Relaxed structures from a DFT study of K on Ti's site in Pb2ZrTiO6 (R3m)

They can include metastable forms and reference structures, such as a clean host or a free molecule. Learned potentials proposed many of the starting structures, and made any amorphous part.

A periodic cell (1 K, 36 O, 12 Pb, 5 Ti and 6 Zr atoms, charge -1), relaxed in DD-RSH-CAM with forces of up to 0.12 eV/Å left:
60
Lattice="5.7339 -6.621 -4.7477 -2.867 8.2762 -4.7477 5.7339 6.621 4.7477" pbc="T T T"
O 4.133 2.61 -7.815
Pb 2.734 4.448 -7.291
K 3.373 1.316 -5.843
O 5.787 1.043 -5.447
O 7.126 5.704 -5.354
O 5.614 -1.672 -5.269
O 2.554 3.565 -5.216
O 1.338 6.045 -5.169
O 4.378 5.831 -5.146
Pb 0.307 3.115 -4.936
Pb 5.897 3.601 -4.945
Pb 8.533 8.236 -4.627
Zr 8.677 4.871 -3.957
Zr 2.968 5.007 -3.889
Zr 5.814 -0.144 -3.687
O 8.345 6.57 -3.017
O 7.12 9.159 -2.967
O 4.125 -0.871 -2.924
O 6.989 4.037 -2.924
O 1.208 4.195 -2.863
O 1.454 8.993 -2.929
O 7.296 -0.953 -2.759
O 4.265 4.021 -2.789
Pb 0.2 6.348 -2.817
O 4.204 8.965 -2.761
O 5.566 1.595 -2.686
O 2.586 6.675 -2.73
Pb 8.883 1.736 -2.511
Pb 6.089 6.695 -2.451
Pb 3.035 1.704 -2.369
Ti 2.817 -1.671 -1.561
Ti 5.756 3.31 -1.569
Ti 2.931 8.294 -1.589
Ti 8.535 -1.627 -1.502
Ti 0.057 3.357 -1.503
O 2.946 0.066 -0.662
O 8.651 -0.002 -0.565
O 4.269 2.509 -0.562
O 1.437 2.559 -0.631
O 5.597 4.929 -0.552
O 2.648 9.902 -0.615
O 7.134 2.598 -0.541
O 9.957 2.586 -0.522
O 6.771 7.535 -0.494
O 4.306 12.41 -0.541
O 3.965 7.378 -0.405
O 1.424 7.455 -0.357
Pb 5.385 -0.069 -0.152
Pb 3.126 5.055 -0.175
Pb 8.775 4.642 -0.075
Zr 8.428 1.581 0.803
Zr 2.86 1.734 0.861
Zr 5.772 6.592 0.946
O 8.614 3.384 1.881
O 4.213 5.635 1.886
O 2.909 3.345 1.993
O 7.169 5.675 1.963
O 5.576 8.342 1.963
O 4.244 10.653 1.979
Pb 5.58 3.479 2.275

A periodic cell (1 K, 36 O, 12 Pb, 5 Ti and 6 Zr atoms, charge -3), relaxed in DD-RSH-CAM with forces of up to 0.14 eV/Å left:
60
Lattice="5.7339 -6.621 -4.7477 -2.867 8.2762 -4.7477 5.7339 6.621 4.7477" pbc="T T T"
O 4.119 2.702 -7.928
Pb 2.734 4.571 -7.333
K 3.019 1.544 -6.136
O 7.125 5.718 -5.407
O 2.503 3.69 -5.294
O 5.791 -1.729 -5.213
O 4.912 0.887 -5.162
O 4.315 5.856 -5.238
O 1.339 6.092 -5.144
Pb 5.877 3.132 -4.752
Pb 0.253 3.19 -4.802
Pb 2.687 8.122 -4.725
Pb 8.509 8.285 -4.708
Zr 8.695 4.837 -3.936
Zr 2.942 4.97 -3.844
Zr 5.748 -0.107 -3.743
O 8.338 6.592 -3.152
O 7.15 9.186 -3.049
O 7.413 -0.869 -2.87
O 4.371 3.942 -2.885
O 7.058 4.138 -2.881
O 1.343 4.17 -2.864
O 2.856 6.747 -2.86
O 1.374 8.926 -2.901
O 4.163 -0.858 -2.82
O 6.026 1.702 -2.819
O 4.165 9.055 -2.779
Pb 6.075 6.571 -2.49
Pb 8.51 1.583 -2.382
Pb 2.772 1.707 -2.381
Pb 0.216 6.643 -2.293
Ti 8.535 -1.728 -1.489
Ti 2.861 -1.634 -1.458
Ti -0.03 3.344 -1.5
Ti 5.731 3.336 -1.528
Ti 2.971 8.207 -1.442
O 2.771 0.066 -0.672
O 1.531 2.575 -0.697
O 8.567 0.017 -0.589
O 4.363 2.403 -0.641
O 10.079 2.534 -0.552
O 7.239 2.607 -0.581
O 5.699 4.88 -0.564
O 1.64 7.201 -0.569
O 4.273 12.358 -0.623
O 6.772 7.401 -0.549
O 2.677 9.823 -0.518
O 4.191 7.433 -0.408
Pb 2.856 5.08 -0.028
Pb 8.595 4.825 0.082
Zr 2.899 1.728 0.815
Zr 8.426 1.615 0.856
Zr 5.718 6.63 0.916
O 7.201 5.632 1.842
O 2.86 3.393 1.893
O 8.666 3.401 1.874
O 4.264 5.615 1.892
O 5.83 8.377 1.91
O 4.386 10.708 1.951
Pb 5.615 3.533 2.312

A periodic cell (1 K, 36 O, 12 Pb, 5 Ti and 6 Zr atoms, charge -2, net moment 1 μB), relaxed in DD-RSH-CAM with forces of up to 0.14 eV/Å left:
60
Lattice="5.7339 -6.621 -4.7477 -2.867 8.2762 -4.7477 5.7339 6.621 4.7477" pbc="T T T"
O 4.127 2.662 -7.872
Pb 2.786 4.534 -7.304
K 3.128 1.435 -6.01
O 7.115 5.717 -5.394
O 5.263 1 -5.323
O 2.548 3.639 -5.266
O 5.75 -1.72 -5.249
O 4.321 5.862 -5.215
O 1.348 6.075 -5.209
Pb 0.288 3.189 -4.83
Pb 5.93 3.293 -4.817
Pb 2.678 8.111 -4.793
Pb 8.532 8.268 -4.678
Zr 2.982 4.959 -3.845
Zr 5.778 -0.105 -3.738
O 8.345 6.578 -3.103
O 7.147 9.148 -3.007
O 4.117 -0.81 -2.895
O 4.38 3.971 -2.851
O 7.091 4.065 -2.899
O 1.337 4.193 -2.862
O 2.759 6.737 -2.859
O 1.418 8.942 -2.878
O 7.362 -0.909 -2.843
O 5.943 1.666 -2.757
O 4.198 9.019 -2.778
Pb 0.269 6.46 -2.481
Pb 6.074 6.642 -2.495
Pb 2.766 1.7 -2.364
Pb 8.464 1.653 -2.412
Ti 8.544 -1.687 -1.474
Ti 2.855 -1.635 -1.501
Ti -0.05 3.322 -1.487
Ti 5.712 3.333 -1.529
Ti 2.978 8.277 -1.532
O 2.809 0.067 -0.666
O 1.504 2.565 -0.67
O 8.569 0.01 -0.587
O 4.33 2.447 -0.607
O 7.228 2.602 -0.57
O 5.708 4.894 -0.564
O 6.716 7.485 -0.552
O 4.278 12.393 -0.615
O 10.049 2.522 -0.534
O 1.579 7.237 -0.478
O 2.671 9.84 -0.549
O 4.07 7.403 -0.426
Pb 2.869 4.946 0.004
Pb 8.545 4.794 0.05
Zr 8.466 1.621 0.845
Zr 2.907 1.681 0.848
Zr 2.974 11.467 0.811
Zr 5.672 6.651 0.901
O 7.164 5.656 1.835
O 2.847 3.381 1.885
O 8.637 3.413 1.862
O 4.238 5.6 1.889
O 5.796 8.383 1.911
O 4.374 10.705 1.959
Pb 5.63 3.573 2.29

A periodic cell (1 K, 36 O, 12 Pb, 5 Ti and 6 Zr atoms, charge +1), relaxed in DD-RSH-CAM with forces of up to 0.14 eV/Å left:
60
Lattice="5.7339 -6.621 -4.7477 -2.867 8.2762 -4.7477 5.7339 6.621 4.7477" pbc="T T T"
O 4.111 2.646 -7.797
Pb 2.784 4.497 -7.262
K 3.348 1.311 -5.859
O 5.7 -1.553 -5.323
O 4.541 5.375 -5.321
O 7.11 5.661 -5.329
O 5.739 1.73 -5.239
O 2.47 3.541 -5.236
O 1.412 6.079 -5.192
Pb 0.271 3.078 -4.928
Pb 6.004 3.857 -4.733
Pb 8.542 8.245 -4.624
Zr 2.939 4.924 -3.889
Zr 5.798 -0.14 -3.689
O 4.499 3.863 -3.048
O 8.382 6.538 -3.034
O 1.496 8.964 -2.997
O 7.086 9.047 -2.983
O 4.124 -0.802 -2.923
O 7.131 3.96 -2.945
O 7.213 -1.095 -2.782
O 1.35 4.241 -2.837
Pb 0.325 6.315 -2.655
O 2.734 6.668 -2.741
O 4.203 9.072 -2.702
O 5.972 1.488 -2.536
Pb 8.419 1.776 -2.484
Pb 6.119 6.784 -2.491
Pb 2.605 1.577 -2.415
Ti 8.593 -1.576 -1.567
Ti 2.942 8.275 -1.598
Ti 2.858 -1.685 -1.54
Ti -0.083 3.314 -1.454
Ti 5.672 3.268 -1.507
O 2.839 0.052 -0.683
O 4.283 2.473 -0.632
O 1.491 2.622 -0.622
O 2.474 9.944 -0.635
O 4.345 12.399 -0.569
O 8.453 -0.072 -0.535
O 10.057 2.541 -0.473
O 7.218 2.664 -0.529
O 5.565 4.872 -0.545
O 6.728 7.487 -0.507
O 1.211 7.634 -0.476
O 3.928 7.479 -0.343
Pb 5.452 -0.045 -0.193
Pb 2.951 4.747 -0.11
Pb 8.483 4.777 0.031
Zr 2.86 1.61 0.827
Zr 8.459 1.627 0.847
Zr 3.098 11.515 0.79
Zr 5.627 6.616 0.924
O 3.063 3.35 1.801
O 8.633 3.41 1.893
O 7.172 5.711 1.85
O 4.162 5.676 2.005
O 5.825 8.367 1.964
O 4.382 10.662 1.98
Pb 5.548 3.342 2.237

A periodic cell (1 K, 36 O, 12 Pb, 5 Ti and 6 Zr atoms, net moment 1 μB), relaxed in DD-RSH-CAM:
60
Lattice="5.7339 -6.621 -4.7477 -2.867 8.2762 -4.7477 5.7339 6.621 4.7477" pbc="T T T"
O 4.105 2.607 -7.875
Pb 2.843 4.482 -7.327
K 3.416 1.332 -5.859
O 5.844 -1.584 -5.321
O 5.847 1.281 -5.283
O 2.607 3.594 -5.258
O 7.134 5.755 -5.306
Pb 6.02 3.767 -5.106
O 4.423 5.792 -5.126
O 1.327 6.08 -5.128
Pb 0.392 3.174 -4.944
Pb 8.536 8.202 -4.651
Zr 3.024 4.978 -3.872
Zr 5.758 -0.203 -3.681
O 7.032 3.902 -3.066
O 8.38 6.508 -2.984
O 1.428 8.808 -2.958
O 7.078 9.055 -2.958
O 4.109 -0.852 -2.864
O 1.29 4.19 -2.927
O 4.158 8.991 -2.864
O 7.268 -1.108 -2.842
O 4.298 3.921 -2.755
Pb 0.307 6.363 -2.804
Pb 8.28 1.784 -2.557
O 2.655 6.563 -2.576
O 5.912 1.444 -2.498
Pb 6.131 6.784 -2.457
Pb 2.555 1.617 -2.424
Ti 2.958 8.301 -1.637
Ti 2.867 -1.666 -1.52
Ti 8.573 -1.565 -1.514
Ti -0.108 3.328 -1.483
Ti 5.622 3.318 -1.545
O 2.773 0.069 -0.693
O 2.568 9.934 -0.704
O 8.503 0.035 -0.628
O 1.595 2.697 -0.618
O 7.294 2.685 -0.593
O 5.754 4.9 -0.583
O 4.297 12.411 -0.552
O 4.432 2.441 -0.439
O 10.153 2.548 -0.397
O 4.024 7.485 -0.405
O 6.797 7.504 -0.433
Pb 2.702 4.91 -0.323
O 1.441 7.528 -0.283
Pb 5.549 0.052 -0.225
Pb 8.282 4.828 -0.004
Zr 2.906 1.631 0.837
Zr 8.502 1.671 0.821
Zr 3.025 11.486 0.789
Zr 5.542 6.682 0.906
O 7.085 5.664 1.843
O 8.564 3.406 1.906
O 4.175 5.531 1.916
O 5.829 8.334 2.041
O 4.315 10.631 2.018
O 2.91 3.123 2.19
Pb 5.629 3.571 2.222

A periodic cell (1 K, 36 O, 12 Pb, 5 Ti and 6 Zr atoms, charge -2, net moment 1 μB), relaxed in DD-RSH-CAM with forces of up to 0.11 eV/Å left:
60
Lattice="5.7339 -6.621 -4.7477 -2.867 8.2762 -4.7477 5.7339 6.621 4.7477" pbc="T T T"
O 4.065 2.758 -7.874
Pb 2.929 4.74 -7.203
K 3.106 1.546 -5.989
O 5.267 0.988 -5.362
O 7.112 5.739 -5.354
O 2.532 3.716 -5.255
O 4.298 5.814 -5.294
O 5.748 -1.739 -5.232
O 1.336 6.098 -5.203
Pb 5.949 3.245 -4.8
Pb 0.253 3.468 -4.764
Pb 8.54 8.292 -4.666
Zr 8.69 4.84 -3.912
Zr 5.728 -0.162 -3.79
Zr 3.031 4.997 -3.819
O 8.435 6.574 -3.075
O 7.003 8.915 -2.963
O 7.314 -0.922 -2.85
O 4.046 -0.749 -2.901
O 0.153 1.786 -2.854
O 1.33 4.282 -2.886
O 2.827 6.782 -2.871
O 1.38 8.911 -2.861
O 5.987 1.649 -2.835
O 4.355 3.944 -2.801
O 7.077 4.081 -2.828
O 4.125 9.123 -2.83
Pb 6.156 6.742 -2.555
Pb 0.284 6.533 -2.528
Pb 8.336 1.604 -2.441
Pb 2.759 1.665 -2.377
Ti 3 8.315 -1.57
Ti 8.581 -1.65 -1.468
Ti 2.843 -1.647 -1.49
Ti -0.075 3.308 -1.456
Ti 5.684 3.312 -1.508
O 2.666 0.047 -0.652
O 1.556 2.63 -0.692
O 8.491 -0.012 -0.587
O 4.34 2.278 -0.639
O 7.216 2.52 -0.578
O 4.315 12.302 -0.567
O 10.141 2.421 -0.465
O 6.949 6.977 -0.499
O 1.607 7.207 -0.51
O 4.193 7.479 -0.484
O 2.619 9.807 -0.503
O 5.579 4.704 -0.394
Pb 5.661 -0.061 -0.044
Pb 2.822 4.885 -0.019
Pb 8.303 4.965 0.013
Zr 2.896 1.654 0.826
Zr 8.535 1.715 0.865
Zr 5.589 6.717 0.899
O 2.862 3.385 1.837
O 8.656 3.406 1.931
O 4.208 5.633 1.929
O 7.06 5.571 1.878
O 4.383 10.65 1.956
Pb 5.638 3.615 2.247

A periodic cell (1 K, 36 O, 12 Pb, 5 Ti and 6 Zr atoms, charge -3), relaxed in DD-RSH-CAM with forces of up to 0.15 eV/Å left:
60
Lattice="5.7339 -6.621 -4.7477 -2.867 8.2762 -4.7477 5.7339 6.621 4.7477" pbc="T T T"
K 3.054 1.746 -6.066
O 7.041 5.631 -5.373
O 4.479 0.143 -5.256
O 2.39 3.823 -5.283
O 4.27 5.918 -5.25
O 6.051 -1.871 -5.139
O 1.328 6.141 -5.104
Pb 3.107 -1.642 -4.828
Pb 0.213 3.2 -4.845
Pb 5.955 3.381 -4.773
Pb 8.553 8.255 -4.679
Zr 8.726 4.892 -3.905
Zr 5.829 -0.008 -3.82
Zr 2.894 5.032 -3.806
O -1.252 8.759 -3.189
O 7.218 9.219 -3.102
O 8.26 6.574 -3.045
O 1.568 9.133 -2.978
O 4.352 -1.083 -2.856
O 7.411 -0.851 -2.873
O 5.632 1.712 -2.852
O 7.088 3.992 -2.934
O 4.388 4.098 -2.907
O 1.358 4.044 -2.817
O 2.776 6.797 -2.802
O 2.981 -3.275 -2.696
O 4.293 9.017 -2.685
Pb 5.414 -3.414 -2.535
Pb 5.995 6.713 -2.461
Pb 2.978 1.733 -2.423
Pb 8.857 1.653 -2.384
Pb 0.014 6.703 -2.417
Ti 8.505 -1.658 -1.484
Ti 2.87 -1.628 -1.51
Ti 0.09 3.34 -1.473
Ti 5.784 3.362 -1.52
Ti 2.912 8.224 -1.477
O 3.084 0.138 -0.793
O 1.467 2.355 -0.661
O 4.292 2.585 -0.651
O 8.638 0.015 -0.589
O 9.996 2.612 -0.554
O 5.772 4.974 -0.617
O 1.317 7.542 -0.595
O 2.718 9.941 -0.575
O 4.248 12.503 -0.57
O 7.118 2.516 -0.548
O 6.667 7.614 -0.524
O 4 7.37 -0.362
Pb 5.511 -0.101 -0.08
Pb 2.895 4.994 0.004
Zr 2.897 1.703 0.783
Zr 8.444 1.663 0.87
Zr 5.768 6.578 0.926
O 7.346 5.784 1.848
O 2.835 3.378 1.871
O 4.292 5.6 1.916
O 5.564 8.324 1.94
O 4.377 10.835 2.054
Pb 5.538 3.355 2.356

A periodic cell (36 O, 12 Pb, 6 Ti and 6 Zr atoms), relaxed in DD-RSH-CAM with forces of up to 0.14 eV/Å left:
60
Lattice="5.7339 -6.621 -4.7477 -2.867 8.2762 -4.7477 5.7339 6.621 4.7477" pbc="T T T"
O 4.2 2.426 -7.626
Pb 2.774 4.892 -7.141
Ti 2.917 1.619 -6.23
O 5.773 -1.678 -5.312
O 4.305 0.832 -5.309
O 2.841 3.291 -5.342
O 1.415 5.78 -5.329
O 4.325 5.787 -5.315
O 7.165 5.793 -5.337
Pb 0.075 3.321 -4.712
Pb 5.842 3.294 -4.734
Pb 2.814 8.258 -4.713
Pb 8.565 8.298 -4.728
Zr 5.713 -0.027 -3.856
Zr 2.922 4.94 -3.862
Zr 8.658 4.96 -3.849
O 4.208 -0.889 -2.869
O 7.284 -0.847 -2.887
O 5.826 1.738 -2.885
O 4.405 4.041 -2.861
O 1.39 4.068 -2.894
O 7.101 4.108 -2.898
O 2.81 6.692 -2.893
O 8.557 6.717 -2.875
O 1.477 9.011 -2.881
O 4.182 9.028 -2.865
O 7.235 9.056 -2.889
Pb 8.49 1.602 -2.398
Pb 2.804 1.686 -2.385
Pb 0.165 6.638 -2.401
Pb 5.86 6.573 -2.398
Ti 2.872 -1.652 -1.486
Ti 8.582 -1.682 -1.481
Ti -0.031 3.304 -1.472
Ti 5.711 3.288 -1.485
Ti 2.915 8.299 -1.478
O 2.866 -0.026 -0.584
O 8.601 -0.013 -0.586
O 1.442 2.466 -0.588
O 4.328 2.462 -0.571
O 7.181 2.485 -0.587
O 10.076 2.478 -0.551
O 5.768 4.937 -0.591
O 1.448 7.428 -0.58
O 4.287 7.434 -0.562
O 7.191 7.43 -0.581
O 2.832 9.899 -0.559
O 4.302 12.399 -0.587
Pb 8.565 4.926 0.021
Pb 2.847 4.994 0.024
Zr 8.567 1.623 0.89
Zr 2.845 1.661 0.898
Zr 5.728 6.632 0.879
O 2.866 3.406 1.872
O 8.62 3.386 1.856
O 4.252 5.697 1.857
O 7.232 5.693 1.863
O 5.796 8.361 1.877
O 4.41 10.688 1.886
Pb 5.713 3.431 2.347

A periodic cell (1 K, 36 O, 12 Pb, 5 Ti and 6 Zr atoms, charge -2, net moment 1 μB), relaxed in HSE06 with forces of up to 0.12 eV/Å left:
60
Lattice="5.7339 -6.621 -4.7477 -2.867 8.2762 -4.7477 5.7339 6.621 4.7477" pbc="T T T"
O 4.134 2.646 -7.864
Pb 2.787 4.537 -7.324
K 3.119 1.422 -5.987
O 7.123 5.714 -5.381
O 5.271 1.029 -5.339
O 2.536 3.636 -5.273
O 5.746 -1.708 -5.242
O 4.32 5.855 -5.215
O 1.363 6.077 -5.193
Pb 0.271 3.188 -4.87
Pb 5.917 3.329 -4.847
Pb 2.706 8.125 -4.804
Pb 8.539 8.263 -4.694
Zr 5.779 -0.106 -3.751
Zr 2.963 4.961 -3.85
O 8.345 6.585 -3.096
O 7.15 9.141 -2.992
O 4.117 -0.79 -2.895
O 4.365 3.956 -2.854
O 7.083 4.075 -2.895
O 1.333 4.2 -2.858
O 2.78 6.736 -2.852
O 1.421 8.934 -2.867
O 7.359 -0.907 -2.845
O 4.205 9.026 -2.767
O 5.961 1.656 -2.746
Pb 8.451 1.648 -2.451
Pb 0.257 6.469 -2.512
Pb 6.055 6.649 -2.51
Pb 2.77 1.693 -2.372
Ti 8.549 -1.691 -1.471
Ti 2.863 -1.641 -1.499
Ti -0.05 3.32 -1.482
Ti 5.711 3.335 -1.53
Ti 2.964 8.271 -1.522
O 2.798 0.065 -0.66
O 1.522 2.582 -0.659
O 8.559 0.013 -0.58
O 4.35 2.431 -0.593
O 7.242 2.621 -0.56
O 5.706 4.904 -0.562
O 6.69 7.502 -0.553
O 4.286 12.386 -0.609
O 10.065 2.518 -0.511
O 1.578 7.234 -0.474
O 2.663 9.845 -0.543
O 4.059 7.396 -0.396
Pb 8.535 4.778 0.022
Pb 2.858 4.948 -0.026
Zr 8.478 1.62 0.84
Zr 2.911 1.677 0.84
Zr 2.969 11.47 0.81
Zr 5.663 6.645 0.909
O 7.164 5.645 1.829
O 2.855 3.368 1.901
O 8.655 3.41 1.875
O 4.239 5.594 1.901
O 5.802 8.374 1.928
O 4.363 10.701 1.971
Pb 5.637 3.557 2.267
